First-principles data

titanium(IV) oxide (P6222, no. 180) by PBEsol => volume 20 Å³/atom [observed: TiO2 (P42/mnm): volume 10.41 Å³/atom (diffraction)]